DFT results

Task: estimate the DFT-PBEsol result for germanium oxide (GeO2) (P6_422, #181) (cell parameters taken from TiO2).
Answer: calculated electronic band gap 1.41 eV
As measured, unstrained GeO2 (rutile, P42/mnm) has a band gap of 4.68 eV (10 K, optical absorption).

Q: What does DFT (LDA) give for sodium metagermanate (Na2GeO3) (Cmc2_1, #36) (remark: doubtful: it includes the strain energy of another functional's geometry)?
A: The formation energy from the elements is -2.02 eV/atom.

Q: What does DFT-PBEsol give for elemental silicon-XII (under biaxial strain of +2% in the (0001) plane, other dimensions fixed) (remark: without LO-TO splitting)?
A: The highest Γ-point phonon frequency is 457 cm⁻¹.
When unstrained Si (Fd-3m) is measured, the highest zone-centre phonon is 520 cm⁻¹ (Raman scattering).

Task: estimate the DFT-r2SCAN result for MgZnO2 (P4/mmm, #123) ((001)-plane biaxial strain: -0.75%).
Answer: calculated E_g^dir 3.647 eV
In experiments on MgZnO2 (alloy, P63mc), the band gap is 4.5 eV (film).

Task: estimate the DFT-PBEsol result for AlGa2N3 (Imm2, #44) ((001)-plane biaxial strain: +0.5%).
Answer: cell volume per atom 11.1 Å³/atom

Task: estimate the PET-OMAD-S (machine-learned potential) result for In2Ga3ScN6 (P3m1, #156).
Answer: cell volume per atom 13.2 Å³/atom

Q: What does DFT-r2SCAN give for magnesium monoxide (MgO) ((111)-plane biaxial strain: +3%)?
A: The static relative permittivity is 11.5.
Measurements on unstrained MgO (halite, Fm-3m) find a static permittivity of 9.7.

Task: estimate the PET-OMAD-S (machine-learned potential) result for BaSrO2 (P4/mmm, #123).
Answer: cell volume per atom 19.0 Å³/atom